{"formula": "RbTaSI4", "sg": "C2", "xc": "LDA", "cell volume per atom [Å³/atom]": 34}
{"formula": "rocksalt hafnium(III) nitride", "sg": "Fm-3m", "expt.": "volume 11.53 Å³/atom (diffraction)", "xc": "PET-OMAD-S (machine-learned potential)", "cell volume per atom [Å³/atom]": 11}
{"formula": "Dy2CN2O2", "sg": "P-3m1", "xc": "GGA-PBEsol", "cell volume per atom [Å³/atom]": 14}
{"formula": "PbSi5C6", "sg": "P-4m2", "xc": "GGA-PBEsol", "cell volume per atom [Å³/atom]": 11}
{"formula": "2H-tantalum(IV) selenide", "sg": "P63/mmc", "expt.": "volume 21.58 Å³/atom (diffraction)", "xc": "HSE06+D3(BJ)", "cell volume per atom [Å³/atom]": 21}
{"formula": "CaTl2SiSe4", "sg": "I-42m", "xc": "r²SCAN", "cell volume per atom [Å³/atom]": 28}
{"formula": "RbMg4Sb3", "sg": "P4/mmm", "case": "at 2 GPa", "xc": "GGA-PBEsol", "cell volume per atom [Å³/atom]": 28}
{"formula": "Zr2AuGa", "sg": "Pmmm", "xc": "r²SCAN", "cell volume per atom [Å³/atom]": 19}
{"formula": "BaSrIr2Ge6", "sg": "Amm2", "xc": "SOGGA11", "cell volume per atom [Å³/atom]": 21}
{"formula": "CsCl-type iron monosilicide", "case": "ε_biax = +1% in the (110) plane", "xc": "HSE12s", "cell volume per atom [Å³/atom]": 10}
{"formula": "ordered Sn0.375Ge0.625", "sg": "Cm", "case": "ε_biax = +1% in the (001) plane", "xc": "MACE-MPA-0 (machine-learned potential)", "cell volume per atom [Å³/atom]": 28}
{"formula": "half-Heusler NaCdAs", "expt.": "NaCdAs (Pnma): volume 22.71 Å³/atom (diffraction)", "xc": "rSCAN", "cell volume per atom [Å³/atom]": 23}